First-principles data

HfZrO (P3m1), +2.4% shear strain between [0001] and [1-100] by hybrid DFT (HSE06) → theoretical energy gap 0.00 eV
gurimite (barium orthovanadate) by DFT (r2SCAN) → cell volume per atom 15.9 Å3/atom [experiment: volume 15.70 Å³/atom (diffraction)]
Mg3Sr (Fm-3m, no. 225) by DFT (r2SCAN) → electron-phonon coupling constant λ 0.394, electron MFP at 300 K 7.786 nm
MnP-type tungsten phosphide (Pnma, no. 62) by hybrid DFT (HSE06) → density of states N(E) averaged over approximately EF ± 0.2 eV 0.279 states/eV per atom